Simulation summary

LiBeBO3 (space group P21/c) | PBE0 | mean atomic volume 8.1 Å3/atom [expt.: LiBeBO3 (P-1): volume = 8.54 Å³/atom (293 K, diffraction)]
Li2MgZrO4(100) surface (space group I-4m2) | DFT-r2SCAN | surface energy 1.03 J/m²
Zr2Co2Pb (space group P4/mbm) | DFT-r2SCAN | density 9.40 g/cm3 | energy above the lowest-energy combination of other phases 37 meV per atom | cohesive energy Ec 4.97 eV per atom | DOS(EF) 0.27 per eV per atom
SnGe2O6(110) surface (space group P42/mnm) | r2SCAN+rVV10 | surface energy 1.38 J/m²
AgZnInSe3 (space group Cm) | DFT-r2SCAN | formation energy from the elements -0.62 eV per atom
CsZnCl3 (space group C2/m) | r2SCAN+rVV10 | total magnetic moment per atom 0.00 μ_B/atom
Fe2VSi (space group Fm-3m) | DFT-r2SCAN | total magnetic moment per atom 0.00 μ_B/atom
GdCuO2 (space group R-3m) | r2SCAN+U (remark: without scattering by spins) | κph,a (300 K, r2SCAN+U BTE) 17.85 W/m·K | lattice thermal conductivity along the b axis at 300 K (BTE, r2SCAN+U) 17.85 W/m·K | c-axis lattice thermal conductivity at 300 K from the Boltzmann transport equation with r2SCAN+U 18.39 W/m·K | largest principal value of the r2SCAN+U BTE lattice thermal conductivity tensor at 300 K 18.39 W/m·K | average κL at 300 K without isotope scattering (r2SCAN+U, phonon BTE) 18.39 W/m·K